First-principles data

compound & symmetry & case & method & remark & result & experiment \\
\hline
mercury difluoride & P6₃mc, No. 186 & - & hybrid DFT (HSE06) & - & theoretical minimum direct band gap 2.57 eV & - \\
intermetallic Li₆HgBi & P4/mmm, No. 123 & - & r2SCAN+rVV10, for the best-conducting or the mean polarisation & above a zero of ε1 at 1.84 eV that is too damped to count & first plasmon energy E_p (best-conducting or mean polarisation) 10.71 eV & - \\
Ba₂GaSi₃ (barium gallium silicide) & P3m1, No. 156 & - & DFT (PBEsol) & - & bulk resistivity at room temperature 53 uOhm cm & - \\
NbSe₂I₂ & C2/m, No. 12 & - & r2SCAN+rVV10 & - & mass density 5.54 g cm⁻³; E_compound − E_competing phases -27 meV atom⁻¹; atomization energy per atom 3.69 eV/atom & - \\
CsF₅ (cesium fluoride) & Imm2, No. 44 & - & DFT (r2SCAN) & - & highest Γ-point phonon frequency without LO–TO splitting 666 1/cm; Raman shift of the strongest line from 120 to 400 cm⁻¹ 274 1/cm; dS/dΩ of the strongest Raman line within 120–400 cm⁻¹ 42.2 10⁻⁹ per cm and steradian; total Raman scattering efficiency in the 120–400 cm⁻¹ range (excluding LO modes) 136.2 10⁻⁹ per cm and steradian; area of the most intense Raman band in the 120–400 cm⁻¹ range as a percentage of the full-spectrum area 2 % & - \\
Pt₄ZnGaSi (platinum zinc gallium silicide) & P4/mmm, No. 123 & - & DFT (r2SCAN) & - & ρ(300 K) for 8 nm × 8 nm wire from r2SCAN 12.6 uOhm cm & - \\
chalcopyrite magnesium silicon nitride & - & temperature: 300 & Boltzmann equation in r2SCAN+rVV10 & - & direction-averaged lattice thermal conductivity κ_L at room temperature from dispersion-corrected r2SCAN 64.8 W/m-K; lowest directional κ_L at room temperature (r2SCAN, phonon BTE) 59.71 W/m-K; anisotropy factor κ_lat(max)/κ_lat(min) at room temperature from the BTE with the r2SCAN meta-GGA 1.13; mean fractional phonon linewidth at room temperature from r²SCAN Boltzmann transport calculations 0.4 %; wave-like tunneling fraction of the lattice thermal conductivity at room temperature from the Boltzmann transport equation with r2SCAN 1 % & MgSiN2 (Pna21): thermal conductivity = 23 W/(m K) (polycrystal, 300 K) \\
MgH₃SCl₃ & Pm, No. 6 & - & hybrid DFT (HSE06) & - & magnetic moment 0.0 Bohr magnetons per atom & - \\
Nb₂₂Cd₅C₂₂ (niobium cadmium carbide) & I4/mmm, No. 139 & - & DFT (r2SCAN) & - & volume 12 Å³ per atom & - \\
lithium hydrogen fluoride & Pmn2₁, No. 31 & - & hybrid DFT (HSE06) & - & volume 10 Å³ per atom & - \\
Li₅Pt₂P₂ (lithium platinum phosphide) & R3̄m, No. 166 & wavelength: 633, thickness: 10 & DFT (r2SCAN) & - & chroma 17; solar absorptance of a flat surface 49 %; luminous transmittance in daylight (10 nm film) 49 %; hyperbolic bandwidth 0.41 eV; reflectance difference between polarizations at 633 nm 33 points & - \\
Pb₂GaNbO₆ (lead gallium niobium oxide) & Cmc2₁, No. 36 & - & DFT (r2SCAN) & - & magnetic moment 0.0 Bohr magnetons per atom & - \\
LiRh₆Si₄ (lithium rhodium silicide) & P6̄m2, No. 187 & - & DFT (r2SCAN) & - & formation energy from the elements -0.8 eV/atom & - \\
SrPb₂F₆ (strontium lead fluoride) & I4/mmm, No. 139 & - & DFT (r2SCAN) & - & magnetic moment 0.0 Bohr magnetons per atom & - \\
LiBaAuBiP & P4/nmm, No. 129 & - & DFT (PBE) & - & formation energy from the elements -0.7 eV/atom & - \\
intermetallic CaZnAl₂ & Cmcm, No. 63 & - & r2SCAN, for the best-conducting or the mean polarisation & - & first plasmon energy E_p (best-conducting or mean polarisation) 13.53 eV & - \\